First-principles data

orthorhombic Li₂NiSiO₄ (Fmm2) by rigid-ion Morse (force field) (remark: doubtful: it relaxed to a cell whose proportions differ from the given one's by over 8%) -> mean atomic volume 10 Å^3/atom
orthorhombic cobalt cadmium boride (CoCdB₂) (Amm2), pressurized to 5 GPa by PET-MAD-S 1.6 (machine-learned potential) -> mean atomic volume 10 Å^3/atom
monoclinic ordered Hf₀.₂₅Ti₀.₇₅O₂ (Pm), biaxial ε_∥ = +2%, (001) plane by GGA-PBEsol -> mean atomic volume 18 Å^3/atom
hexagonal BN (P6̄m2), biaxial ε_∥ = +2%, (0001) plane by rev-vdW-DF2 -> mean atomic volume 9 Å^3/atom [experiment: unstrained BN (F-43m): volume 5.91 Å³/atom (diffraction)]
cubic calcium tin oxide (Ca₆SnO₈) (Fm3̄m) by rigid-ion Morse (force field) -> mean atomic volume 14 Å^3/atom
MnCoN (Pnma) by PET-OMat-S (machine-learned potential) -> mean atomic volume 9 Å^3/atom
cubic perovskite LaFeO₃, pressurized to 5 GPa by GGA-PBE (remark: doubtful: the k-mesh, or the interpolation on it, may be too coarse) -> mean atomic volume 11 Å^3/atom [experiment: LaFeO3 (Pnma) at ambient pressure: volume 12.14 Å³/atom (275 K, diffraction)]
monoclinic Y₂Sc₂AlInN₆ (P2/m), biaxial ε_∥ = -3%, (001) plane by r²SCAN -> mean atomic volume 12 Å^3/atom
CuNiTe2 (R-3m) by vdW-DF -> mean atomic volume 22 Å^3/atom
orthorhombic HfZrSiGeO₈ (Imm2) by GGA-PBEsol -> mean atomic volume 11 Å^3/atom
tetragonal Th-Cu-Sn compound ThCu₂Sn₂ (P4/nmm), biaxial ε_∥ = +2%, (001) plane by r²SCAN -> mean atomic volume 21 Å^3/atom
orthorhombic barium silicide (BaSi) (Cmcm), pressurized to 0.5 GPa by GGA-PBEsol -> mean atomic volume 30 Å^3/atom [experiment: BaSi (Cmcm) at ambient pressure: volume 30.97 Å³/atom (diffraction)]
cubic tin carbide (SnC₇) (P4̄3m) by MACE-MPA-0 (machine-learned potential) -> mean atomic volume 8 Å^3/atom
orthorhombic tungsten molybdenum silicide (WMo₂Si₆) (C222) by GGA-PBE -> mean atomic volume 14 Å^3/atom
rhombohedral scandium bismuth iron oxide (ScBi₂FeO₆) (R3), biaxial ε_∥ = -2%, (0001) plane by SevenNet-0 (machine-learned potential) -> mean atomic volume 13 Å^3/atom
trigonal Cd₈SSe₄Te₃ (P3m1) by PET-OMat-S (machine-learned potential) -> mean atomic volume 32 Å^3/atom